DFT results

compound; space group; system; functional; remark; result; experimental value
Sn3HfS6Se2; P3m1, no. 156; under biaxial strain of +3% in the (10-10) plane; HSE03; -; calculated bandgap 0.87 eV; -
Co3Ga2Ge; Cmmm; spins alternating (100) planes; GGA-PBEsol; -; "DOS near EF (about ±0.4 eV) 0.744 states/eV per atom; largest atomic spin magnetic moment 0.000 μB; total energy with respect to the ferromagnetically initialised solution 21.35 meV per Co atom"; -
HfNi2Ru4Zn; Amm2; -; HSEsol; -; V/N 13.2 Å³ per atom; -
Pt3ZrGe4; Pm, no. 6; -; r²SCAN; -; V/N 17.7 Å³ per atom; -
MnCrHf2; Fm-3m, no. 225; -; SevenNet-l3i5 (machine-learned potential); without LO-TO splitting; top zone-centre optical mode 194 cm^-1; -
V5Nb; P-3m1, no. 164; ε = +2% along [0001], all other strain components zero; GGA-PBEsol; -; "DOS near EF (about ±0.2 eV) 1.680 states/eV per atom; E(ε) − E(0) 3.826 meV atom⁻¹; stress along the uniaxial loading direction (positive for tension) 4.382 GPa"; -
Al5Ga2P7; R3m, no. 160; -; r²SCAN; -; electron effective mass m* 0.35 m_0; -
ZnMg2PbTe4; Pmm2, no. 25; -; AM05; -; formation enthalpy -0.52 eV per atom; -
Bi5Ti3In; P6/mmm, no. 191; -; WC; -; calculated bandgap 0.00 eV; -
Zr4N5; I4/m, no. 87; under biaxial strain of +1.6% in the (001) plane; MS0; -; DOS near EF (about ±0.2 eV) 0.217 states/eV per atom; -
Nb6BaO16; Amm2, no. 38; -; GGA-PBEsol; -; formation enthalpy -2.78 eV per atom; -
SnRb2Se2O8; R-3m, no. 166; -; SevenNet-l3i5 (machine-learned potential); without LO-TO splitting; top zone-centre optical mode 864 cm^-1; -
In2Co2Y3La; Cm, no. 8; under biaxial strain of +1% in the (001) plane; WC; -; DOS near EF (about ±0.2 eV) 0.721 states/eV per atom; -
Ge4SeTe3; Cm; -; SCAN; -; mh* (harmonic average over directions) 0.215 m_0; -
Al2Ag3Co2; C2/m, no. 12; under biaxial strain of -1.6% in the (001) plane; WC; -; DOS near EF (about ±0.2 eV) 0.699 states/eV per atom; -
silicon dioxide; P21/c, no. 14; -; r²SCAN; -; V/N 11.6 Å³ per atom; SiO2 (P3221): volume 12.56 Å³/atom (298 K, diffraction)
MoCrV8; C2/m, no. 12; constrained to the TaV8Mo lattice; r²SCAN; -; "avg. NN distance rNN 2.590 Å; average distance from the Cr site to its 8 nearest neighbors 2.608 Å"; -
Zn4Hg2S3Se3; P3m1, no. 156; -; MACE-MPA-0+D3(BJ) (machine-learned potential); without LO-TO splitting; top zone-centre optical mode 320 cm^-1; -
ordered PbHgS0.5Se1.5; Cm, no. 8; -; SCAN+rVV10; doubtful: it relaxed to a cell whose proportions differ from the given one's by over 8%; V/N 26.8 Å³ per atom; -
HgPbSeTe; P2/m, no. 10; -; LAK; doubtful: it includes the strain energy of another functional's geometry; formation enthalpy -0.15 eV per atom; -
CsCl-type strontium monotelluride; Pm-3m, no. 221; external pressure of 3 GPa; HSE06; -; "cell parameter a 3.977 Å; mass density 5.683 g/cm3; avg. NN distance rNN 3.444 Å; shortest bond length from Te to its first coordination sphere 3.444 Å; largest Te–ligand distance in the first coordination shell 3.444 Å; ΔV/V -6.566 %"; SrTe (rock-salt, Fm-3m) at ambient pressure: density 4.83 g/cm³
Rb3CrSe4; I-43m; -; SevenNet-l3i5 (machine-learned potential); -; "C11 26.10 GPa; C12 11.19 GPa; C44 -1.84 GPa"; -
Mn2CaN3; Cmcm, no. 63; -; GGA-PBEsol; -; DOS near EF (about ±0.4 eV) 0.586 states/eV per atom; -
FeCsI2Br; C2/m, no. 12; UUD spin structure; mTASK; -; largest atomic spin magnetic moment 3.638 μB; -
TiCsI3; P63/mmc, no. 194; -; PBEsol+SOC; -; magnetization M 0.28 Bohr magnetons per atom; -
zinc-blende SiGe; F-43m; -; r²SCAN; -; "Hill-averaged Poisson ratio 0.198; theoretical Vickers hardness (Hv, empirical model) 9.709 GPa; isotropic aggregate VP 6.591 km/s; transverse acoustic velocity vT in polycrystalline form 4.047 km/s; Debye temperature from elastic constants 479.7 K"; -
HfLu2SrO6; R-3, no. 148; -; r²SCAN; -; V/N 14.9 Å³ per atom; -
HfZr2TiO8; C222; -1.5% biaxial strain in the (010) plane; HSE06; -; calculated bandgap 4.75 eV; -
LuLiS2; R-3m, no. 166; under biaxial strain of -1.5% in the (0001) plane; PET-OMat-S (machine-learned potential); -; V/N 19.1 Å³ per atom; -
C4H10Cl2N10Zn; C2/c, no. 15; external pressure of 16 GPa; r2SCAN+rVV10; -; "cell parameter a 11.25 Å; length of lattice vector b 8.497 Å; length of lattice vector c 9.800 Å; mass density 2.689 g/cm3; avg. NN distance rNN 1.232 Å; shortest bond length from Zn to its first coordination sphere 1.925 Å"; C4H10Cl2N10Zn (C2/c): a = 13.358, b = 9.694, c = 10.999 Å (single crystal, 120 K, single-crystal X-ray diffraction, on the paper's own axes)
SrAsH; R3m; -1.5% biaxial strain in the (0001) plane; PBEsol+D3; -; V/N 20.6 Å³ per atom; -
Au5Ni; P2/m, no. 10; -; MACE-MPA-0 (machine-learned potential); -; formation enthalpy 0.06 eV per atom; -